Computed values

Crystal & Symmetry & System & Theory & Remark & Cell volume per atom [A^3/atom] & experiment \\
\hline
KSrSb & F-43m & - & rSCAN & - & 43 & - \\
TiPtSi & P-62m & - & r2SCAN & - & 15 & - \\
Au2AgZn & P4/mmm & - & HSE06 & - & 17 & - \\
B27 TiSi & - & (001)-plane biaxial strain: +1% & r2SCAN+D3(BJ) & - & 15 & - \\
Sb4Se4I3Cl & Cm & - & r2SCAN+D3(BJ) & - & 32 & - \\
InGa3P4 & P3m1 & -3.6% biaxial strain in the (10-10) plane & PET-OMat-S (machine-learned potential) & - & 21 & - \\
CoZn3 & I4/mmm & - & r2SCAN & doubtful: a missing or small moment may come from starting with too little spin, or none & 12 & - \\
GaPSe4 & P-42c & pressure: 1.5 GPa & HSE06+D3 & - & 26 & - \\
CsRbCaCl2Br2 & I4mm & - & PBEsol & - & 35 & - \\
orthorhombic ZnGeN2 & - & (001)-plane biaxial strain: +1.5% & PBEsol & - & 12 & unstrained ZnGeN2 (Pna21): volume = 11.40 Å³/atom (diffraction) \\
TaAl2 & P4/mmm & - & r2SCAN-L & - & 21 & - \\
CaMg3O4 & Cmmm & - & BEEF-vdW & - & 11 & - \\